Simulation summary

* Y2Au3Al5 in Ibam, no. 72: r2SCAN formation energy -0.73 eV/atom
* MgO2 in Pbca: r2SCAN net magnetic moment 0.00 μB/atom
* Ga6As4O15 in P-1, no. 2: r2SCAN density 4.48 g/cm³, energy above competing phases 45 meV/atom, cohesive energy 4.56 eV/atom
* Sr6GeN2Se in Pmn2_1, no. 31, temperature: 300: Boltzmann equation in PET-MAD, on a structure that the potential relaxed and DFT didn't mean lattice thermal conductivity at 300 K by the Boltzmann equation in a learned potential 1.20 W/(m K), lattice thermal conductivity in its best direction at 300 K by the Boltzmann equation in a learned potential 1.37 W/(m K), lattice thermal conductivity in its worst direction at 300 K by the Boltzmann equation in a learned potential 1.07 W/(m K), ratio of the best direction's lattice thermal conductivity to the worst's at 300 K by the Boltzmann equation in a learned potential 1.28, mean lattice thermal conductivity with one isotope of each element at 300 K by the Boltzmann equation in a learned potential 1.20 W/(m K), mean width of the phonons, as a share of their frequency, at 300 K by the Boltzmann equation in a learned potential 4.29 %
* CdTe2 in Pbca, no. 61: r2SCAN+rVV10 volume 31.1 Å³/atom
* Os2GeSi2 in Pbcn, no. 60: HSE06 calculated least direct gap 1.42 eV
* Al2Rh4O9 in P-3c1, no. 165: HSE06 formation energy -1.60 eV/atom
* MgSc2O4 in Imma: r2SCAN density 3.59 g/cm³, cohesive energy 6.41 eV/atom
* ScCuAu in Cmcm, no. 63: r2SCAN phonon-limited resistivity at 300 K along the best direction in r2SCAN 10.05 μΩ cm, ratio of the highest to the lowest resistivity by direction in r2SCAN 2.68, phonon-limited resistivity at 77 K by Ziman's formula in r2SCAN 2.76 μΩ cm, rise of the phonon-limited resistivity with temperature at 300 K in r2SCAN 0.355 % per K, Drude lifetime of the electrons at 300 K in r2SCAN 15.0 fs, plasma energy in r2SCAN 4.59 eV
* NaCaBr5 in Pnma, no. 62: HSEsol formation energy -1.42 eV/atom
* Gd5Y3O12 in I2_12_12_1, no. 24: Boltzmann equation in r2SCAN share of the lattice thermal conductivity that is tunnelling between modes at 300 K by the Boltzmann equation in r2SCAN 5.79 %, mean width of the phonons, as a share of their frequency, at 300 K by the Boltzmann equation in r2SCAN 1.48 %
* (201) PdH surface in Pbam, no. 55: r2SCAN work function 5.24 eV
* LiGa2Al in P4/mmm, (100) surface: r2SCAN surface energy 0.75 J/m2
* ZrNiAl-type HfRuP: linear response in LDA largest Stoner factor 0.41
* NaY2RuIrH12 in R3m: r2SCAN shear modulus 37 GPa, Young's modulus 95 GPa
* CuPt2O3 in Cccm, temperature: 300: r2SCAN+rVV10 share of the heat-carrying phonons' scattering that is by four-phonon collisions at 300 K by the Boltzmann equation in r2SCAN 12.4 %, free path beyond which half of the heat is carried at 300 K by the Boltzmann equation in r2SCAN 259.6 nm
* FeAlN2 in P-4m2, no. 115: r2SCAN, Reuss's bound at 300 K Reuss bulk modulus at 300 K by r2SCAN 186.8 GPa
* Ca2AgNi2V2O8(AsO4) in Ibca: r2SCAN+U shear modulus 53 GPa, Young's modulus 138 GPa
* hexagonal Na3P, temperature: 600, bands: hse06, doping: 21: r2SCAN's bands fitted to HSE06's (with spin-orbit coupling) band gap of the bands used, in HSE06 with spin-orbit coupling, negative for an overlap 1.09 eV
* Cs4Te3S3 in P21/m, (001) surface: r2SCAN+rVV10 surface energy 0.27 J/m2
* (10-1) MoTc4Si3 surface in C2/m, no. 12: r2SCAN work function 4.77 eV
* (30-1) ReRuOs surface in P2_1/m, no. 11: r2SCAN work function 4.80 eV
* AlOs2O6 in P4_2/mnm, no. 136: r2SCAN formation energy -1.68 eV/atom
* Zn2SiO4 phase II: HSE06 volume 11.4 Å³/atom; vs expt.: Zn2SiO4 (R-3): volume = 12.46 Å³/atom (diffraction)